| formula | symmetry | system | measured | method | remark | result |
|---|---|---|---|---|---|---|
| Zr4P2Se3S | Pm | -0.75% uniaxial strain along [100] | - | r²SCAN | doubtful | density of states within about 0.2 eV of the Fermi level 0.337 states/eV per atom |
| yttrium scandium indium nitride (Y2ScInN4) | Cmmm, no. 65 | (001) biaxial strain, ε = +1.2% | - | GGA-PBEsol | - | energy relative to the unstrained cell 4.451 meV/atom; mean in-plane stress, positive in tension 4.435 GPa |
| TaCuSn | P63/mmc | - | - | r²SCAN | - | density of states within about 0.2 eV of the Fermi level 0.792 states/eV per atom |
| Ca2NiPtGa | Imm2 | at 6 GPa | - | GGA-PBEsol | - | volume 18.4 Å³/atom |
| lutetium nitride (Lu2N) | R-3m, no. 166 | in the unit cell of Sc2N | - | r²SCAN | - | phonon-limited resistivity at 300 K 23.0 μΩ cm |
| yttrium scandium indium nitride (YSc2InN4) | P4/mmm, no. 123 | (001) biaxial strain, ε = -1% | - | r²SCAN | without LO-TO splitting | highest zone-center phonon frequency 553 cm-1 |
| ZrNH | F-43m, no. 216 | - | - | revPBE0 | - | calculated band gap 3.45 eV |
| indium gallium aluminum antimonide (InGa3Al4Sb8) | R3m, no. 160 | - | - | MACE-MPA-0 (machine-learned potential) | - | shear modulus (Hill average) 23.85 GPa; Young's modulus (Hill average) 61.61 GPa; elastic constant C11 86.62 GPa; elastic constant C12 32.86 GPa; elastic constant C13 27.62 GPa; elastic constant C33 94.02 GPa |
| barium strontium magnesium arsenide (BaSrMgAs2) | Cmc21, no. 36 | - | - | LDA | - | formation energy -1.22 eV/atom |
| BaB2GeO6 | R-3 | - | - | DD-RSH-CAM | - | calculated smallest direct gap 8.874 eV |
| strontium nitride (SrN2) | I4/mmm, no. 139 | - | bulk modulus = 78 GPa (298 K, synchrotron powder XRD in a diamond-anvil cell) | r²SCAN | - | bulk modulus 78 GPa |
| Cu2SnSb | R-3m | - | - | r²SCAN | - | volume 19.5 Å³/atom |
| Ti-Ta compound Ti5Ta | P-62m, no. 189 | - | - | r²SCAN | - | volume 17.5 Å³/atom |
| LaRuGe | P63/mmc | - | - | GGA-PBEsol | - | volume 21.6 Å³/atom |
| calcium zinc germanide (CaZn3Ge) | I4mm, no. 107 | - | - | GGA-PBEsol | - | resistivity times mean free path, ρλ (mean over directions) 14.22 10⁻¹⁶ Ω m²; resistivity times mean free path, ρλ (in the basal plane) 15.66 10⁻¹⁶ Ω m²; resistivity times mean free path, ρλ (along c) 12.02 10⁻¹⁶ Ω m²; Poisson's ratio (Hill average) 0.252; longitudinal speed of sound in a polycrystal 4.686 km/s; transverse speed of sound in a polycrystal 2.699 km/s |
| lanthanum zirconium oxide (La2Zr2O7) | C2/m, no. 12 | - | - | evGW0@r²SCAN | - | calculated smallest direct gap 5.944 eV |
| strontium tin arsenide (SrSn2As2) | R-3m, no. 166 | - | volume = 27.27 Å³/atom (diffraction) | PET-MAD-S 1.6 (machine-learned potential) | - | volume 28.2 Å³/atom |
| silver magnesium gallium oxide (AgMg2GaO4) | I-42m, no. 121 | under +3.38% shear between [001] and [100] | - | LDA | - | energy relative to the unstrained cell 2.280 meV/atom; shear stress 1.759 GPa |
| hafnium tantalum platinum selenide (HfTaPtSe6) | P3m1, no. 156 | - | - | rVV10 | - | density of states within about 0.2 eV of the Fermi level 0.310 states/eV per atom |
| magnesium cadmium mercury telluride (MgCdHg2Te4) | I-42m, no. 121 | - | - | GGA-PBEsol | doubtful: the gap is so narrow that the bands may be inverted | mean electron effective mass 0.03 m_e |
| Y4HfZr3Sb4 | C2/m | - | - | GGA-PBEsol | - | longitudinal speed of sound in a polycrystal 4.498 km/s; transverse speed of sound in a polycrystal 2.481 km/s; elastic Debye temperature 284.2 K |
| barium aluminum gallium telluride (Ba2Al3GaTe8) | P-42m, no. 111 | - | - | GGA-PBEsol | - | bulk modulus 25 GPa |
| In5Ga2P5As2 | R3m | - | - | r²SCAN | - | hole mass (harmonic mean over directions) 0.181 m_e |
| Ti-Nb compound Ti2Nb | I4/mmm, no. 139 | - | - | LAK | - | volume 18.4 Å³/atom |
| GaAlNP | Pmn21, no. 31 | - | - | MACE-MPA-0 (machine-learned potential) | - | bulk modulus 87 GPa |
| Rb4TeSe | P4/mmm, no. 123 | - | - | SevenNet-0 (machine-learned potential) | - | lowest optical phonon at the zone centre (negative if imaginary) 35.57 cm⁻¹ |
| indium iron vanadium bromide (InFeVBr6) | P312, no. 149 | - | - | HSE06 | not the ground state; doubtful: it includes the strain energy of another functional's geometry | formation energy -1.05 eV/atom |
| Tl3VO4 | Imm2 | -1.5% uniaxial strain along [100] | - | MACE-MPA-0 (machine-learned potential) | - | volume 22.1 Å³/atom |
| zirconium platinum selenide (Zr3PtSe8) | P-3m1, no. 164 | P = 1.5 GPa | - | rVV10 | - | calculated band gap 0.00 eV |
| W-Nb-Mo compound W8NbMo | P-1, no. 2 | (001) biaxial strain, ε = -1.5% | - | HSE06 | - | energy relative to the unstrained cell 12.78 meV/atom; mean in-plane stress, positive in tension -8.435 GPa |
| cesium silver telluride (CsAgTe) | P4/nmm, no. 129 | - | - | HSE06 | - | lowest optical phonon at the zone centre (negative if imaginary) 30.26 cm⁻¹ |
| aluminum boride (AlB2) | P6/mmm, no. 191 | +2.4% uniaxial deformation along [11-20], cell otherwise fixed | - | GGA-PBEsol | - | density of states within about 0.2 eV of the Fermi level 0.124 states/eV per atom; energy relative to the unstrained cell 8.464 meV/atom; uniaxial stress, positive in tension 12.79 GPa |